Calculated properties

K2Na3Cl5 (space group I4/mmm) was studied in PET-OMAD-S (machine-learned potential), where its second-order elastic constant C44 equals 8.23 GPa, its Poisson's ratio from the Hill-averaged bulk and shear moduli equals 0.264, its v_L (polycrystal) equals 4.173 km/s, its transverse wave speed c_T in a polycrystalline solid equals 2.361 km/s and its Debye temperature Θ_D from the average sound velocity equals 264.8 K.
Within LDA, CuAu-ordered copper indium diselenide (remark: doubtful) is found to have a second-order elastic constant C44 of 32.61 GPa, a Poisson's ratio from the Hill-averaged bulk and shear moduli of 0.347, a v_L (polycrystal) of 4.115 km/s, a transverse wave speed c_T in a polycrystalline solid of 1.994 km/s and a Debye temperature Θ_D from the average sound velocity of 232.4 K. In the lab, CuInSe2 (I-42d) shows a Poisson's ratio of 0.35 (polycrystal, 295 K, from pulse-echo speeds of sound) and a transverse speed of sound of 1.982 km/s (polycrystal, 295 K, ultrasonic pulse-echo). In the lab, CuInSe2 (chalcopyrite, I-42d) shows a Debye temperature of 221.9 K. In the lab, CuInSe2 (diamond-like, I-42d) shows a longitudinal speed of sound of 3.77 km/s (literature experiment).
trigonal ScInGa2O6 (space group P-3m1, No. 164) was studied in SevenNet-l3i5 (machine-learned potential), where its second-order elastic constant C44 equals 93.06 GPa.
rhombohedral InGaS3 (space group R3c, No. 161) was studied in r2SCAN, where its second-order elastic constant C44 equals 17.42 GPa, its Poisson's ratio from the Hill-averaged bulk and shear moduli equals 0.363, its v_L (polycrystal) equals 5.129 km/s, its transverse wave speed c_T in a polycrystalline solid equals 2.382 km/s and its Debye temperature Θ_D from the average sound velocity equals 293.3 K.
Within PET-MAD-S 1.6 (machine-learned potential), rhombohedral In3Al2P3As2 (space group R3m, No. 160) is found to have a second-order elastic constant C44 of 29.17 GPa.
trigonal TiWC (space group P3m1, No. 156) was studied in PET-MAD-S 1.6 (machine-learned potential), where its second-order elastic constant C44 equals 67.11 GPa.
Within PET-OMAD-S+D3(BJ) (machine-learned potential), rhombohedral InGaSSe (space group R3m, No. 160) is found to have a second-order elastic constant C44 of 11.71 GPa.
Within PET-OMat-S (machine-learned potential), tetragonal NiIn2 (space group I4/mcm, No. 140) is found to have a second-order elastic constant C44 of 21.40 GPa.
rhombohedral calcium zirconium sulfide (space group R32, No. 155) was studied in PBE, where its second-order elastic constant C44 equals 29.75 GPa.
Within MACE-MPA-0 (machine-learned potential), Ni3CuAl4 (space group R-3m) is found to have a second-order elastic constant C44 of 52.98 GPa and a Poisson's ratio from the Hill-averaged bulk and shear moduli of 0.335.
hexagonal CoCu (space group P63/mmc, No. 194) was studied in MEAM (force field), where its second-order elastic constant C44 equals 51.15 GPa.
rhombohedral TlGaGe2Te2 (space group R3m, No. 160) was studied in LDA, where its second-order elastic constant C44 equals 14.00 GPa and its Poisson's ratio from the Hill-averaged bulk and shear moduli equals 0.246.
Within SevenNet-l3i5 (machine-learned potential), rhombohedral cobalt metastannate (space group R32, No. 155) is found to have a second-order elastic constant C44 of 42.46 GPa.
Within MACE-MPA-0+D3(BJ) (machine-learned potential), ScInN2 (space group R-3m) is found to have a second-order elastic constant C44 of 92.21 GPa.
tetragonal GeSi2C2Sn (space group I-4m2, No. 119) was studied in PET-MAD-S 1.6 (machine-learned potential), where its second-order elastic constant C44 equals 116.7 GPa, its Poisson's ratio from the Hill-averaged bulk and shear moduli equals 0.234, its empirically predicted hardness H_V equals 12.75 GPa, its v_L (polycrystal) equals 7.027 km/s, its transverse wave speed c_T in a polycrystalline solid equals 4.142 km/s and its Debye temperature Θ_D from the average sound velocity equals 550.8 K.
Within SevenNet-0 (machine-learned potential), hexagonal BaCuO3 (space group P63/mmc, No. 194) is found to have a second-order elastic constant C44 of 5.73 GPa, a highest Gamma-point phonon wavenumber of the calculated cell of 554.0 1/cm and a Poisson's ratio from the Hill-averaged bulk and shear moduli of 0.385.
tetragonal Nb4C5 (space group I4/m, No. 87) was studied in PET-OMAD-S (machine-learned potential), where its second-order elastic constant C44 equals 138.8 GPa and its highest Gamma-point phonon wavenumber of the calculated cell equals 681.3 1/cm.
Within rigid-ion Morse (force field), α-alumina (space group R-3c, No. 167) is found to have a second-order elastic constant C44 of 113.8 GPa, a Poisson's ratio from the Hill-averaged bulk and shear moduli of 0.289, a v_L (polycrystal) of 10.58 km/s, a transverse wave speed c_T in a polycrystalline solid of 5.761 km/s and a Debye temperature Θ_D from the average sound velocity of 943.6 K. When it is measured, the C44 is 146.8 GPa (corundum, 298 K), the Poisson's ratio is 0.26 (hexagonal, ceramic), the longitudinal speed of sound is 10.845 km/s (polycrystal, Lucalox), the transverse speed of sound is 6.25 km/s (ceramic, AD995 alumina, density 3.88 g/cm3) and the Debye temperature is 1040 K (corundum, approximate value).
Within PET-OMAD-S (machine-learned potential), In5As4Sb (space group R3m) is found to have a second-order elastic constant C44 of 20.08 GPa, a Poisson's ratio from the Hill-averaged bulk and shear moduli of 0.300 and an empirically predicted hardness H_V of 3.417 GPa.
ScNbC2 (space group R-3m) was studied in PET-OMAD-S (machine-learned potential), where its second-order elastic constant C44 equals 167.4 GPa.
tetragonal LiAgCl2 (space group P4/mmm, No. 123) was studied in PET-OMAD-S (machine-learned potential), where its second-order elastic constant C44 equals 9.93 GPa.
Within RPBE, tetragonal sodium lanthanum oxide (space group I41/amd, No. 141) is found to have a second-order elastic constant C44 of 36.82 GPa, a Poisson's ratio from the Hill-averaged bulk and shear moduli of 0.311, a v_L (polycrystal) of 5.117 km/s, a transverse wave speed c_T in a polycrystalline solid of 2.681 km/s and a Debye temperature Θ_D from the average sound velocity of 346.1 K.
Within PET-MAD-S 1.6 (machine-learned potential), tetragonal Hf2ZrTi2N5 (space group I4/mmm, No. 139) is found to have a second-order elastic constant C44 of 100.9 GPa, a Poisson's ratio from the Hill-averaged bulk and shear moduli of 0.251, a v_L (polycrystal) of 6.664 km/s, a transverse wave speed c_T in a polycrystalline solid of 3.841 km/s and a Debye temperature Θ_D from the average sound velocity of 570.1 K.
Within PET-OMAD-S (machine-learned potential), NaLiCa6N2 (space group P-6m2) is found to have a second-order elastic constant C44 of 0.86 GPa and a highest Gamma-point phonon wavenumber of the calculated cell of 533.3 1/cm.